Formula, Symmetry, System, experimental value, Method, Volume [Å³ per atom]
Zn₂Tm, #74, -, volume = 19.50 Å³/atom (diffraction), DFT (r2SCAN), 18.8
ThCr2Si2-type SrCo2P2, I4/mmm, -, volume = 16.71 Å³/atom (diffraction), r2SCAN+rVV10, 16.2
monoclinic zinc molybdenum oxide, -, -, ZnMoO4 (P-1): volume = 14.27 Å³/atom (diffraction), DFT (LDA), 10.4
LiCuBe2, Fm-3m, -, -, DFT (PBEsol), 9.6
MoSc₂O₆, #162, -, -, r2SCAN+rVV10, 11.2
Zn2H3(BF4), Cm, -, -, HSE06+D3, 11.8
Ga₂I₃, #148, -, Ga2I3 (P21/c): volume = 37.40 Å³/atom (diffraction), r2SCAN+rVV10, 42.2
MgSrC, #62, -, -, r2SCAN+rVV10, 19.7
BaNa₂Rb₂P₂, #166, -, -, DFT (r2SCAN), 31.0
In4GeSiS4, P3m1, -, -, hybrid DFT (HSE06), 27.9
RbSb₃O₄I₂, #1, -, -, DFT (r2SCAN), 25.4
LiCu4Br5, Imm2, -, -, DFT (r2SCAN), 23.0
HgCsTeF, #36, -, -, r2SCAN+rVV10, 32.0
Cd3W4Se8Br6, P312, -, -, r2SCAN+rVV10, 24.9
SbTe₂, #164, -, -, r2SCAN+rVV10, 31.7
SrMg5Sb2As2, P-3m1, -, -, r2SCAN+rVV10, 25.3
PdBaLi₆, #44, no spin, -, DFT (r2SCAN), 24.9
Cu₂SrS₂, #164, -, -, DFT (r2SCAN), 18.5
Ba2BiScO5, I4mm, -, -, DFT (r2SCAN), 16.8
La3Sn, Pm-3m, -, volume = 33.65 Å³/atom (diffraction), DFT (PBE), 32.1
Bi₂YLi₃Se₂S₄, #164, -, -, r2SCAN+D4, 21.7
ICl, Aem2, -, ICl (P21/c): volume = 35.72 Å³/atom (diffraction), r2SCAN+rVV10, 33.5
zirconium(II) iodide (ZrI₂), #160, -, ZrI2 (P21/m): volume = 31.61 Å³/atom (diffraction), r2SCAN+rVV10, 30.9
AuSiP, #9, -, -, r2SCAN+D4, 18.7